Simulation summary

Compound	Symmetry	Method	Result	experiment
Na4Ni3FeO8	C2/m	r²SCAN	maximum local moment m_max 3.07 Bohr magnetons; J_s 0.00 T; energy advantage of parallel spin alignment over the best alternative arrangement -37 meV per magnetic atom	-
CsYHgO3	Cmcm	HSE06	calculated VBM–CBM gap 3.7 eV	-
spinel ZnCr2O4	-	PBE	maximum local moment m_max 2.34 Bohr magnetons; J_s 0.00 T; energy advantage of parallel spin alignment over the best alternative arrangement -64 meV per magnetic atom	-
LaTe2	P4/nmm	PBE	V/N 32 A^3/atom	volume = 31.74 Å³/atom (diffraction)
NaFeO2·H2O	P2_12_12_1	r2SCAN+rVV10	E_form -1.5 eV/atom	-
Ni7Cu	P-6m2	PBE	maximum local moment m_max 0.66 Bohr magnetons; J_s 0.53 T; abs(P(E_F)) 78 %; energy advantage of parallel spin alignment over the best alternative arrangement 33 meV per magnetic atom	-
Cu2HfZrSe4	Fmm2	r²SCAN	maximum local moment m_max 0.60 Bohr magnetons; J_s 0.12 T; abs(P(E_F)) 93 %; energy advantage of parallel spin alignment over the best alternative arrangement 16 meV per magnetic atom	-
CsCrTe2	R-3m	r2SCAN+rVV10	calculated VBM–CBM gap 0.8 eV	-
FeCl3	Imm2	r2SCAN+U	E_form -1.0 eV/atom	FeCl3 (R-3): formation enthalpy = -399 kJ/mol (298 K)
PdPtBr4	R3m	HSE06+D3	E_form -0.3 eV/atom	-
CaNb2N2	R-3m	r²SCAN	net spin moment 0.0 μ_B/atom	-
LiBiS2	R-3m	r2SCAN+rVV10	volumetric mass density 5.49 g/cc; energy above the lowest-energy combination of other phases -9 meV/atom; cohesive energy 3.45 eV/atom	-